Simulation summary

PtTe (space group P6_3/mmc) (same cell size and shape as MgTe) was studied in SCAN, where its density of states within about 0.2 eV of the Fermi energy equals 0.671 states/eV per atom and its mean Fermi velocity ⟨v_F⟩ equals 5.711 10⁵ m/s.

Zn2LaAuTe4 (space group P2/m) was studied in r2SCAN (remark: doubtful: the cell's symmetry or starting geometry may have kept it from a lower structure), where its unit-cell parameter a equals 7.184 Å, its b equals 4.391 Å, its unit-cell edge length c equals 7.379 Å, its mass per unit volume equals 7.261 g cm⁻³, its mean NN distance equals 2.749 Å and its shortest Zn–neighbor distance in the first coordination shell equals 2.600 Å.

BaMgAg2As2O8 (space group P-3) was studied in MACE-MPA-0 (machine-learned potential), where its compression modulus equals 74 GPa.

HfTa2Ir3Zn6 (space group Cmm2) was studied in HSE06, where its calculated VBM–CBM gap equals 0.00 eV.

Within SCAN+rVV10, AuS2Cl (space group C222_1) is found to have a mean atomic volume of 23.9 Å^3/atom.

Rb2CaHgF6 (space group Fm-3m) was studied in HSE12, where its calculated E_g^dir equals 6.200 eV.

Within HSE06, Sn3Ga (space group Pm-3m) (remark: doubtful) is found to have a mean Fermi velocity ⟨v_F⟩ of 9.226 10⁵ m/s.

Experimentally, LaAgTiO4 (P4/nmm) at ambient pressure has a = 3.747, c = 13.275 Å (diffraction). Within HSE06, LaAgTiO4 (space group P4/nmm) (at 6 GPa) is found to have a unit-cell parameter a of 3.677 Å, a unit-cell edge length c of 13.23 Å, a mass per unit volume of 6.657 g cm⁻³, a mean NN distance of 2.048 Å, a shortest La–neighbor distance in the first coordination shell of 2.361 Å and a longest La–X distance (X = first-shell neighbor) of 2.647 Å.